Simulation summary

r²SCAN gives Rb₂AgAlCl₆ (#225) a volume of 25.7 Å³ per atom.
Measurements on unstrained TaNO (P21/c) find a volume of 10.66 Å³/atom (diffraction). r²SCAN gives beta-TaNO (P21/c) (-0.8% biaxial strain in the (010) plane) a volume of 10.6 Å³ per atom.
PET-MAD-S 1.6 (machine-learned potential) gives Al₃B₂Sb₅ (#160) a volume of 24.8 Å³ per atom.
revTPSS gives MgTlO₆Br (#149) a volume of 11.8 Å³ per atom.
HSE06+D3 predicts that LaFBr₂ (#194) (+1.5% uniaxial strain along [11-20]) (remark: doubtful: the cell may not be fully relaxed) has a volume of 27.7 Å³ per atom.
MS-PBEl gives TaNb₅Ir₂ (#139) a volume of 16.9 Å³ per atom.
HSE predicts that MoRhAl (#107) has a volume of 14.0 Å³ per atom.
GFN1-xTB (tight binding) gives Ga₅As₄P (#44) a volume of 23.7 Å³ per atom.
rev-vdW-DF2 gives CsAg₂RhF₆ (#148) (+0.8% uniaxial strain along [11-20]) a volume of 17.9 Å³ per atom.
GGA-PBEsol gives Hf₄N₂AsSb (#187) a volume of 15.7 Å³ per atom.
SCAN predicts that Sr₂CaO₃ (#164) has a volume of 16.0 Å³ per atom.
Experiment gives unstrained Ti2Se (Pnnm) a volume of 16.46 Å³/atom (diffraction). OFR2 gives Ti₂Se (#194) (-3.6% biaxial strain in the (0001) plane) a volume of 16.4 Å³ per atom.
HSE gives Ti₂TaNbCu₈ (#12) (+2% biaxial strain in the (010) plane) a volume of 13.9 Å³ per atom.
r²SCAN gives CsRbLi2HfSe4 (P2) a volume of 31.2 Å³ per atom.
BEEF-vdW gives Ir₅Ru₃ (#123) a volume of 14.4 Å³ per atom.
vdW-DF-cx predicts that hexagonal CsMgCl3 (P63/mmc) has a volume of 27.8 Å³ per atom.